Simulation summary

Be2PtRh [Fm-3m] | r2SCAN | volume 10.8 Å³ per atom
CsAg3Se2 [C2/m] | HSE06 | volume 27.0 Å³ per atom [expt.: volume = 26.02 Å³/atom (diffraction)]